Simulation summary

MnS4Y2 (Cmc21, no. 36), no spin by DFT-PBEsol -> calculated electronic band gap 0.00 eV
CaF4Mg (Cmcm, no. 63) by DFT-HSE06 -> calculated electronic band gap 8.18 eV
Ca2O4Re (I4/mmm, no. 139), on the lattice of Ca2MnO4 by DFT-PBEsol -> calculated electronic band gap 0.00 eV
Ir7Al (I4/mmm) by DFT (LDA) -> calculated electronic band gap 0.00 eV
Cu2HgSnS4 (I-42m), at 2 GPa by DFT-HSE06 -> calculated electronic band gap 0.79 eV [expt.: Cu2HgSnS4 (I-42m) at ambient pressure: band gap = 0.83 eV (powder, UV/Vis/NIR diffuse reflectance)]
AlMgScTe4 (I-4, no. 82), +0.5% uniaxial strain along [110] by DFT-PBEsol -> calculated electronic band gap 1.30 eV
AlGaMgS3Se (P1, no. 1) by DFT-HSE06 -> calculated electronic band gap 3.80 eV
LaAuCuGa2 (P4/nmm) by PBEsol+D3(BJ) -> calculated electronic band gap 0.00 eV